Computed values

Compound & Space group & System & experiment & Method & Remark & Result \\
\hline
Ca3Mg3In2 & P-62m & V_{In}^{×} defect, 24-atom cell, from the pure elements & - & HSE06 & doubtful: it includes the strain energy of another functional's geometry & formation energy 1.25 eV \\
Nb3B4 & C2/m & C_{B} defect (3-fold site), 1 in 20 & - & r2SCAN+SOC & - & density of states within about 0.4 eV of the Fermi level 0.302 states/eV per atom \\
CrMn5Fe2 & I4/mmm & Fe_{Mn}^{×} defect (next to 2 Cr, 4 Fe and 6 Mn), 32-atom cell & - & r2SCAN+rVV10 & doubtful & spin polarisation near the Fermi level -36.11 %; net spin moment of the cell 73 μB; largest spin moment on one atom 3.587 μB \\
Zr6AuGa & Pm-3 & He_{i}^{×} defect, 32-atom cell & - & HISS & - & density of states within about 0.4 eV of the Fermi level 0.574 states/eV per atom \\
Mn2Co3Ge (10-10) & P-3m1 & 6.9 Å film & - & HSE06 & doubtful: it includes the strain energy of another functional's geometry & surface energy 1.95 J/m² \\
VRh3 & P63/mmc & - & VRh3 (Pm-3m): volume 13.55 Å³/atom (diffraction) & PBEsol & - & volume 13.2 Å³ per atom \\
PbCdSn2Te4 (010) & C2/m & 4.4 Å film & - & PBEsol & - & computed band gap 0.93 eV \\
BaIr (11-20) & R-3m & 8.7 Å film & - & PET-OMat-S (machine-learned potential) & - & surface energy 0.59 J/m² \\
V2AgO6 (100) & P-1 & 3.5 Å film & - & PBEsol & doubtful & magnetic moment 0.06 μB per atom \\
CaPtF6 & R-3 & Ga_{Pt} defect, 1 in 4 & - & r²SCAN & - & net spin moment of the cell 1 μB; largest spin moment on one atom 0.148 μB \\
La2Ni3Au4 & Fmmm & - & - & r²SCAN & - & density of states within about 0.4 eV of the Fermi level 0.528 states/eV per atom \\
Hf2ZrSnS8 & Pm & two-dimensional (2D) nanosheet, 2 layers & - & r2SCAN+rVV10 & - & ionization energy 6.84 eV \\